Calculations on Fm-3m CsF(100) on Cmcm Sr3Sn2O7(100) with r²SCAN+rVV10 with HSE06 band edges yield a valence band offset ΔEv (positive if lower in Sr3Sn2O7) of -2.65 eV and a conduction band offset ΔEc (positive if lower in Sr3Sn2O7) of 0.56 eV. With r²SCAN with HSE06 band edges, we obtain for the PtSn2–InAs(100) interface (remark: this method failed its lab check) an electron barrier height of -0.24 eV and a hole barrier height of 0.49 eV. With r²SCAN with HSE06 band edges, we obtain for the CaAu5–GaAs(100) interface (remark: this method failed its lab check) an electron barrier height of 0.51 eV and a hole barrier height of 0.72 eV. With HSE06 + SOC, we obtain for an AlGaSb (Al content 31.25%)/AlGaSb (Al content 87.5%) heterostructure on a (001) GaSb substrate a conduction band offset ΔEc (positive if lower in Al0.3125Ga0.6875Sb) of 0.158 eV, a valence band offset ΔEv (positive if lower in Al0.875Ga0.125Sb) of 0.252 eV, a calculated bandgap of Al0.3125Ga0.6875Sb of 0.984 eV and a calculated bandgap of Al0.875Ga0.125Sb of 1.394 eV. Calculations on the PdCu3–AlAs(001) interface with r²SCAN yield an interface energy E_int of 0.63 J m-2. With r²SCAN+rVV10 with HSE06 band edges, we obtain for GdScO3(100)/cubic ZnS(110) (remark: 4f levels left out) a valence band offset ΔEv (positive if lower in ZnS) of -1.63 eV and a conduction band offset ΔEc (positive if lower in ZnS) of 1.25 eV. Calculations on In0.375Ga0.625Sb/In0.4375Al0.5625Sb on In0.125Al0.875Sb(110) with HSE06 + SOC yield a conduction band offset ΔEc (positive if lower in In0.375Ga0.625Sb) of 0.577 eV, a valence band offset ΔEv (positive if lower in In0.4375Al0.5625Sb) of 0.223 eV, a calculated bandgap of In0.375Ga0.625Sb of 0.295 eV and a calculated bandgap of In0.4375Al0.5625Sb of 1.096 eV. With r²SCAN, we obtain for a film of a-Ti0.6Si0.4O2 on single-layer MoSe2 (remark: a learned potential made the glass; this method failed its lab check) a mass density of the insulator of 2.701 g/cm³ and an electronic dielectric constant of the gate insulator of 3.243. With r²SCAN with HSE06 band edges, we obtain for Pd3Sn on 4H-SiC(0001) (remark: this method failed its lab check) an electron barrier height of 1.51 eV and a hole barrier height of 1.62 eV. With r²SCAN+rVV10, we obtain for Hf2S(0001) on Y2O3(110) a shortest nearest-neighbour distance across the interface of 2.03 Å and an interface dipole potential of 3.16 eV. Experiment gives ZnTe (F-43m) a band gap of 2.26 eV. Calculations on ZnTe (space group F-43m, no. 216) with HSE06 yield a calculated band gap with SOC of 2.05 eV. With r²SCAN+rVV10, we obtain for ZrSiO4(100) on CaF2(111) a work of separation of 0.97 J m-2, a shortest nearest-neighbour distance across the interface of 2.06 Å and an interface dipole potential of 0.82 eV. With r²SCAN, we obtain for Si(001)/NiSi(001) heterointerface with C atoms occupying Si sites (sheet concentration of 1.12×10¹⁴ atoms/cm²) (remark: another sort of site lies lower; the contact is strongly strained; an idealized interface; this method failed its lab check) a ΔE vs. main interface site (Si site, Si interior) of 0.95 eV, an E(Si site, 7th Si atomic layer) − E(main interface site) of 0.86 eV, an energy at the substitutional site in the third Si atomic layer relative to the main interface site of 0.47 eV, an E_rel (substitutional, Si atomic layer 2, main interface site = 0) of 0.00 eV, a relative energy E_rel on a lattice site in the 1st atomic plane of Si (main interface site taken as zero) of 0.18 eV and an E_rel (Ni site, NiSi interior, main interface site = 0) of 1.76 eV. With r²SCAN+rVV10 with HSE06 band edges, we obtain for BaHCl(101)/V2MoO8(010) a valence band offset ΔEv (positive if lower in V2MoO8) of 1.14 eV and a conduction band offset ΔEc (positive if lower in V2MoO8) of 3.62 eV. With HSE06, we obtain for C in place of As or P at the interface of In0.5Ga0.5As on InP(001) (1.43×10¹⁴ per cm²) an E_rel (P site, InP interior, main interface site = 0) of 0.26 eV, a dopant energy on the P lattice site in the second InP atomic layer from the interface, relative to the primary interface site of 0.12 eV, an energy on the As site in the first atomic layer of In0.5Ga0.5As relative to the main interface site of 0.00 eV and an E_rel (As site, In0.5Ga0.5As interior, main interface site = 0) of -0.09 eV. Calculations on Zn0.5Mg0.5Se/Hg0.625Zn0.125Cd0.25S on GaAs(001) with HSE06 + SOC yield a conduction band offset ΔEc (positive if lower in Zn0.5Mg0.5Se) of -1.669 eV, a valence band offset ΔEv (positive if lower in Hg0.625Zn0.125Cd0.25S) of -0.239 eV, a calculated bandgap of Zn0.5Mg0.5Se of 2.867 eV and a calculated bandgap of Hg0.625Zn0.125Cd0.25S of 0.959 eV.